Crystal	Symmetry	Case	Functional	Remark	Result	measured
AuBa2	No. 164	-	r2SCAN	-	volume 50.5 Å^3/atom	-
ordered InP0.25As0.25Sb0.5	No. 25	+0.5% isotropic strain within the (001) plane	PBEsol	-	volume 30.7 Å^3/atom	-
ordered PbS0.25Se0.25Te0.5	No. 25	-	MS-B86bl	-	hole effective mass (harmonic mean over directions) 0.110 m0	-
AlCuPt2	No. 99	-	PBEsol	without LO-TO splitting	highest phonon wavenumber at q = 0 (without LO–TO splitting) 307 cm-1	-
Ag2BC2	I4/mmm	-	optB88-vdW	-	volume 13.0 Å^3/atom	-
Al2ZnCdLa	No. 119	-	PET-MAD-S 1.6 (machine-learned potential)	-	C44 46.82 GPa; Poisson's ratio νH in the Hill approximation 0.298; polycrystalline longitudinal sound velocity 4.644 km s⁻¹; polycrystalline shear wave velocity 2.490 km s⁻¹; Debye temperature from elastic wave velocities 298.6 K	-
MgSiO3 post-perovskite	Cmcm	+2% uniaxial strain along [010]	PBEsol	-	volume 8.3 Å^3/atom	unstrained MgSiO3 (Pbca): volume 10.40 Å³/atom (diffraction)
Ta2CaO6	No. 123	-	SOGGA	without LO-TO splitting	highest phonon wavenumber at q = 0 (without LO–TO splitting) 919 cm-1	-